* ordered Mg<sub>0.5</sub>Zn<sub>0.5</sub>O in P-4m2, No. 115, under 4 GPa: GGA-PBEsol average volume per atom 11.5 A^3/atom
* Hg<sub>6</sub>ZnSeTe<sub>6</sub> in R3m, No. 160, (0001) plane strained biaxially by +2%: PET-OMAD-S (machine-learned potential) average volume per atom 33.6 A^3/atom
* alpha-scandium, under 3 GPa: revPBE average volume per atom 24.0 A^3/atom; vs observed: Sc (P63/mmc) at ambient pressure: volume 24.81 Å³/atom (diffraction)
* HfTiO4 in C2/m, -2.4% biaxial strain in the (001) plane: MACE-MPA-0 (machine-learned potential) average volume per atom 12.7 A^3/atom
* In<sub>4</sub>NAs<sub>3</sub> in Pmm2, No. 25, (010) plane strained biaxially by +2%: CHGNet 0.3.0 (machine-learned potential) average volume per atom 25.9 A^3/atom
* KO<sub>4</sub>Cl in F-43m, No. 216: PBEsol+D3(BJ) average volume per atom 16.2 A^3/atom; vs observed: volume 17.37 Å³/atom (diffraction)
* AlB<sub>3</sub>N<sub>4</sub> in Imm2, No. 44, under 4.5 GPa: GFN1-xTB (tight binding) average volume per atom 9.6 A^3/atom
* β-copper(I) bromide in P6<sub>3</sub>mc, No. 186: GGA-PBE average volume per atom 23.5 A^3/atom; vs observed: volume 23.77 Å³/atom (diffraction)
* NaLiAs<sub>2</sub>Se<sub>4</sub> in Cm, No. 8, +2% uniaxial deformation along [010]: GGA-PBEsol average volume per atom 22.6 A^3/atom
* cubic strontium stannate, +2% uniaxial deformation along [111]: TPSS average volume per atom 13.8 A^3/atom; vs observed: unstrained SrSnO3 (Pnma): volume 13.07 Å³/atom (diffraction)
* MoTiS<sub>4</sub> in Cmmm, No. 65: GGA-PBEsol average volume per atom 18.4 A^3/atom
* LiBS2 in I-42d: PET-OMAD-S (machine-learned potential) average volume per atom 14.5 A^3/atom